Simulation summary

Compound, Symmetry, Case, Theory, Remark, Result, experiment
Fe1 Mg1 N1 Ni2, "P4/mmm, no. 123", -, LDA, -, net magnetic moment μ 0.26 Bohr magnetons per atom, -
Au3 In2 Sb5, "R3m, no. 160", -, r2SCAN, -, E_f 0.04 eV per atom, -
Be1 Se1 Te1 Zn1, "Cc, no. 9", -, LDA, -, mh* (harmonic average over directions) 0.271 m0; energy relative to the composition-weighted average of BeZnTe₂ and BeZnSe₂ in their I4̄2d forms 17.47 meV per atom, -
Pd2 Pt1 Sc1, "P4/mmm, no. 123", -, r2SCAN, -, ρ 11.97 g cm⁻³; average nearest-neighbor distance 2.809 Å; a 3.981 Å; length of lattice vector c 3.963 Å; mean distance between the scandium site and the 12 closest atoms 2.811 Å, -
Ge1 Mo1 Si1, "P4/mmm, no. 123", -, optB88-vdW, -, calculated energy band gap 0.00 eV, -
NaCl-type scandium monosulfide, -, -, M06-SX, -, density of states N(E) averaged over approximately EF ± 0.2 eV 0.379 states/eV per atom; mean Fermi velocity ⟨vF⟩ 10.55 10⁵ m/s, -
Au1 Nb1 Ti1, "P4/nmm, no. 129", 16 GPa, PBEsol, -, lowest Γ-point phonon frequency excluding acoustic modes (imaginary reported as negative) 88.98 cm-1, -
Al1 Se2, "P1̄, no. 2", -, DD-r2SCANH, -, calculated energy band gap 2.36 eV, -
Al4 N3 P1, "Pm, no. 6", -1.5% biaxial strain parallel to (001), HSE06, -, a 5.207 Å; b 3.225 Å; length of lattice vector c 5.810 Å; ρ 3.080 g cm⁻³; average nearest-neighbor distance 1.929 Å; shortest center-to-vertex distance in the Al coordination polyhedron 1.844 Å, -
MoSi2-type Au₂Al, "I4/mmm, no. 139", -1% biaxial strain parallel to (001), HSE06, -, lowest Γ-point phonon frequency excluding acoustic modes (imaginary reported as negative) 86.57 cm-1, -
Cu2ZnSiSe2Te2, Fmm2, -, PET-MAD-S 1.6+D3(BJ) (machine-learned potential), -, average volume per atom 23.4 Å³/atom, -
beryllium telluride, "F4̄3m, no. 216", applied [110]–[001] shear of +2.25%, r2SCAN, -, static relative permittivity 8.2, -
Ga1 O3 Sc1, "R32, no. 155", -, PBEsol, -, direction-averaged n(0) 2.160; linear birefringence (e-ray index minus o-ray index) -0.074, -
Au3Li, Fmmm, -, r2SCAN, -, density of states N(E) averaged over approximately EF ± 0.4 eV 0.229 states/eV per atom; highest phonon frequency at q = 0 for the cell used in the calculation 289.9 cm-1, -
Br2 Cl4 Cs2 Hf1, "I4/mmm, no. 139", -, HSE06, -, highest phonon frequency at q = 0 for the cell used in the calculation 307.8 cm-1, -
copper aluminum disulfide, "P6₃/mmc, no. 194", under uniaxial strain of +1.2% in the [112̄0] direction, r2SCAN, -, a 3.540 Å; length of lattice vector c 13.64 Å; ρ 3.444 g cm⁻³; average nearest-neighbor distance 2.200 Å; shortest center-to-vertex distance in the S coordination polyhedron 2.132 Å; longest S–X distance (X = first-shell neighbor) 2.132 Å, "unstrained CuAlS2 (chalcopyrite, I-42d): density = 3.47 g/cm³"
TiTa2NbC4, Pmm2, -, PBEsol, -, θD from the mean sound velocity 681.7 K, -
Al1 C1 Zr6, "R3̄, no. 148", -, PBEsol, -, bulk elastic modulus 105 GPa, -
Cu3 Mo1, "P4/mmm, no. 123", at the lattice parameters of TaCu₃, PBEsol, -, room-temperature resistivity 16.5 μΩ cm, -
Al2 Ga1 P3, "R3, no. 146", -, r2SCAN+D3(BJ), -, E_f -0.65 eV per atom, -
Al3 As4 Ga1 Mg4 O4, "P1, no. 1", -, LDA, -, average volume per atom 16.3 Å³/atom, -
delafossite copper aluminum oxide, "R3̄m, no. 166", under uniaxial strain of +1% in the [0001] direction, MS-PBEl, -, average volume per atom 10.2 Å³/atom, unstrained CuAlO2 (R-3m): volume = 10.04 Å³/atom (diffraction)
Mg2 P4 Si1 Sn1, "I4̄, no. 82", -, PET-OMat-S (machine-learned potential), -, bulk elastic modulus 63 GPa, -
S1 Sb1 Ti2, "R3m, no. 160", -, MACE-MPA-0 (machine-learned potential), -, E_f -0.88 eV per atom, -
F7 K3 Zn2, "I4/mmm, no. 139", -, r2SCAN, without LO-TO splitting, highest phonon wavenumber at q = 0 (without LO–TO splitting) 437 cm-1, -
InFeF6, P-1, -, r2SCAN+rVV10, -, net magnetic moment μ 0.00 Bohr magnetons per atom, -
Ag3 Au1 In8, "Pm3̄m, no. 221", -, LDA, -, bulk elastic modulus 70 GPa, -
CaYSb, P4/nmm, -, PBEsol, doubtful, ρph(300 K) in the ab plane 118.5 μΩ cm; ρph(300 K) along c 212.2 μΩ cm; electron-phonon interaction constant lambda 1.026; electron mean free path λ (300 K) 4.794 nm, -
gamma-CuBr, F-43m, -, HSE06, -, calculated energy band gap 2.13 eV, band gap = 2.94 eV (298 K)
Al1 B1 N2, "Pm, no. 6", "(100) in-plane biaxial strain of +1.5%, no out-of-plane cell relaxation", rev-vdW-DF2, -, calculated energy band gap 1.65 eV, -
Ba2Ni2SnSbGe4, Amm2, -, PBEsol, -, density of states N(E) averaged over approximately EF ± 0.2 eV 0.355 states/eV per atom, -
LaSc2In3Te6, Cm, -, PBEsol, -, average volume per atom 31.4 Å³/atom, -